{"formula": "In3PAs2", "sg": "P3m1", "case": "(11-20) surface, 6.4 Å film", "xc": "PBEsol", "electron affinity [eV]": 4.6}
{"formula": "HgP4(010) surface", "sg": "P21/c", "case": "d_slab = 7.8 Å", "xc": "HSE06@PBE", "calculated smallest direct gap [eV]": 1.190}
{"formula": "Al2CuNi(010) surface", "sg": "Cm", "case": "d_slab = 8.7 Å", "xc": "r2SCAN", "remark": "doubtful: it includes the strain energy of another functional's geometry", "surface energy [J/m2]": 1.9}
{"formula": "Al2GaInN4", "sg": "P-42m", "case": "neutral N self-interstitial (N_{i}), 32-atom host supercell", "xc": "HSE06@PBE", "calculated widest gap near the Fermi level [eV]": 2.119, "calculated gap between filled and empty levels [eV]": 2.119, "net spin moment of the cell [μB]": 1, "largest spin moment on one atom [μB]": 0.186}
{"formula": "TaK3O8", "sg": "I-42m", "case": "neutral K-site vacancy (V_{K}) (4-fold site), 24-atom host supercell", "xc": "LDA", "net spin moment of the cell [μB]": 1, "largest spin moment on one atom [μB]": 0.072}
{"formula": "CdI2-type NiTe2(10-10) surface", "case": "d_slab = 13.3 Å", "xc": "PBEsol", "work function [eV]": 4.7, "experimental value": "NiTe2 (P-3m1): work function = 4.5 eV (single crystal, (0001) face, 300 K, low-energy cutoff in two-photon photoemission)"}
{"formula": "RbO(100) surface", "sg": "Immm", "case": "d_slab = 8.3 Å", "xc": "HSE06@PBE", "ionization potential [eV]": 3.2}
{"formula": "MoTiNH(11-20) surface", "sg": "R3m", "case": "d_slab = 5.9 Å", "xc": "LDA", "density of states within about 0.2 eV of the Fermi level [states/eV per atom]": 0.720}
{"formula": "Al6As2PSb3", "sg": "P31m", "xc": "PBEsol", "formation energy [eV/atom]": -0.2}
{"formula": "6H-CdI2", "sg": "P-3m1", "xc": "LDA", "volume [Å³/atom]": 33, "experimental value": "CdI2 (P3m1): volume = 35.47 Å³/atom (diffraction)"}
{"formula": "NiAs-type CrSb", "sg": "P63/mmc", "xc": "LDA", "magnetic moment [μB/atom]": 1.4}
{"formula": "CrPS4", "sg": "C2/m", "case": "two-dimensional crystal, 1-layer", "xc": "rev-vdW-DF2", "ionization potential [eV]": 5.9}
{"formula": "CuSnO2", "case": "Ga-for-Cu substitution (Ga_{Cu}) in a sheet, doped with 25% gallium", "xc": "PBE", "remark": "doubtful: the average over energy may be far from the value at the Fermi level itself, and can even change the other way", "density of states within about 0.4 eV of the Fermi level [states/eV per atom]": 0.173}
{"formula": "NbTiSi4", "sg": "Amm2", "case": "neutral Ti on the Si site (Ti_{Si}) (site 3 of 4), 30-site supercell, all Δμ = 0 relative to the elemental phases", "xc": "SevenNet-l3i5 (machine-learned potential)", "formation energy [eV]": 0.3}
{"formula": "rhombohedral Bi2Se3", "xc": "HSE06@PBE", "calculated smallest direct gap [eV]": 0.518, "experimental value": "band gap = 0.27 eV (tetradymite, 298 K)"}
{"formula": "PbSnSTe(010) surface", "sg": "Cm", "case": "d_slab = 6.6 Å", "xc": "WC", "ionization potential [eV]": 4.5}
{"formula": "SnTiS2Se2", "sg": "P2/m", "case": "two-dimensional crystal, 1-layer", "xc": "PBE+D3(BJ)", "work function [eV]": 5.8}
{"formula": "zinc-blende AlAs", "sg": "F-43m", "case": "(110) surface, 12.2 Å film", "xc": "PBE", "calculated smallest direct gap [eV]": 1.619, "experimental value": "bulk AlAs (zincblende, F-43m): smallest direct gap = 2.95 eV (300 K)"}
{"formula": "TaTlS3", "sg": "Pnma", "xc": "PBE", "lattice constant a [Å]": 9.426, "lattice constant b [Å]": 3.533, "lattice constant c [Å]": 14.68, "density [g/cm³]": 6.543, "mean distance to the nearest neighbour [Å]": 2.518, "shortest distance between two atoms [Å]": 2.263, "experimental value": "a = 9.228, b = 3.503, c = 14.209 Å (diffraction, on the paper's own axes)"}
{"formula": "WGeSi", "case": "(100)-oriented slab, approximately 8 Å thick, with Ta on the outermost Ge sites", "xc": "LDA", "work function [eV]": 4.6}
{"formula": "ZnSe", "sg": "P4/nmm", "case": "sheet, 1 layer", "xc": "PBE+D3(BJ)", "cleavage energy [J/m2]": 0.4}
{"formula": "hexagonal Na3Sb(10-10) surface", "sg": "P63/mmc", "case": "d_slab = 4.6 Å", "xc": "HSE06@PBE", "ionization potential [eV]": 3.2, "experimental value": "Na3Sb (P63/mmc): ionisation energy = 3.1 eV (film, photoelectric threshold energy, photoemission threshold)"}
{"formula": "rock-salt TiN", "sg": "Fm-3m", "case": "C-for-N substitution (C_{N}), sublattice concentration 1/16", "xc": "LDA", "remark": "doubtful: it includes the strain energy of another functional's geometry", "substitution energy [eV]": 2.4}
{"formula": "PtNi(11-20) surface", "sg": "R-3m", "case": "d_slab = 5.4 Å", "xc": "revPBE", "calculated band gap [eV]": 0.0, "experimental value": "bulk Pt0.5Ni0.5 (alloy, disordered fcc, Fm-3m): band gap = 0 eV (a metal, no gap)"}